Simulation summary

Q: What does MACE-MPA-0 (machine-learned potential) give for SrAl2SnO6 [R32] (remark: without LO-TO splitting)?
A: The highest zone-center phonon is 752 cm⁻¹.

Q: What does HSE06@PBE give for a sheet of BiSb3Se2Te4 (-0.5% biaxial strain in its plane)?
A: The electron affinity is 4.19 eV.

Q: What does r2SCAN give for V<sub>4</sub>HfN<sub>5</sub> [Immm]?
A: The density of states within about 0.2 eV of the Fermi level is 0.643 states/eV per atom.

Task: estimate the PET-OMat-S (machine-learned potential) result for Sr2PtTeO6 [I4/m].
Answer: lowest optical phonon at the zone centre (negative if imaginary) -72.78 cm⁻¹

Q: What does HSE06 give for Sn2ZrTiO6 [P4mm] (remark: doubtful: the step to a band edge, which was taken from another method's bands, may not hold here)?
A: The theoretical smallest direct gap is 3.630 eV.

Q: What does LDA give for ordered W<sub>0.25</sub>Mo<sub>0.75</sub>O<sub>2</sub> [P-6m2]?
A: The theoretical band gap is 0.49 eV.

Q: What does PW91 give for molybdenum mononitride (MoN) [P6<sub>3</sub>/mmc] (+1% biaxial strain parallel to (0001))?
A: The density of states within about 0.2 eV of the Fermi level is 0.379 states/eV per atom.

In the lab, GaAlO3 (alloy, R-3c) shows a band gap of 6.45 eV (film, XPS energy-loss onset).
Q: What does HSE06@PBE give for GaAlO3 [R32]?
A: The theoretical smallest direct gap is 5.573 eV.

Task: estimate the PBE result for Sb<sub>2</sub>FeGaO<sub>6</sub> [R3] (-4.5% biaxial strain parallel to (0001)) (remark: doubtful).
Answer: theoretical band gap 0.81 eV

Task: estimate the PBE result for Sn<sub>3</sub>GeSi<sub>2</sub>N<sub>8</sub> [Pm] (-1.6% biaxial strain parallel to (010)).
Answer: hole mass (harmonic mean over directions) 1.675 m_e, energy relative to the unstrained cell 7.540 meV/atom and mean in-plane stress, positive in tension -5.227 GPa

Task: estimate the HSE06 result for Zn<sub>3</sub>SeTe<sub>2</sub> [P3m1].
Answer: theoretical smallest direct gap 1.629 eV

Q: What does PBE give for Sr2TiSnO6 [P4/mmm]?
A: The density is 5.562 g/cm³, the mean distance to the nearest neighbour is 2.155 Å, the lattice constant a is 5.687 Å, the lattice constant c is 4.041 Å and the mean distance from the Sr site to its 8 nearest neighbours is 2.847 Å.